Calculated properties

## BaSrCa2Sb2O (#107), -2.4% (001) biaxial strain
PBEsol results
volume per atom: 27.4 Å3/atom

## Ca3STe2 (#164)
MS-B86bl results
volume per atom: 30.3 Å3/atom

## K4SiCN4 (#12)
PBEsol+D3(BJ) results
volume per atom: 18.6 Å3/atom

## ScCu4Zn (F-43m)
r²SCAN results
volume per atom: 13.6 Å3/atom

## PdNiCuGa (I-4m2)
LDA results
volume per atom: 12.1 Å3/atom

## CuZr2 (C2/m)
PET-MAD-S 1.6 (machine-learned potential) results
volume per atom: 19.5 Å3/atom
observed: CuZr2 (I4/mmm): volume = 19.33 Å³/atom (diffraction)

## In3Al2P5 (#119), -1% (001) biaxial strain
PBEsol results
volume per atom: 23.1 Å3/atom

## Cd2ZnF6 (P-3m1)
PET-MAD-S 1.6 (machine-learned potential) results
volume per atom: 11.4 Å3/atom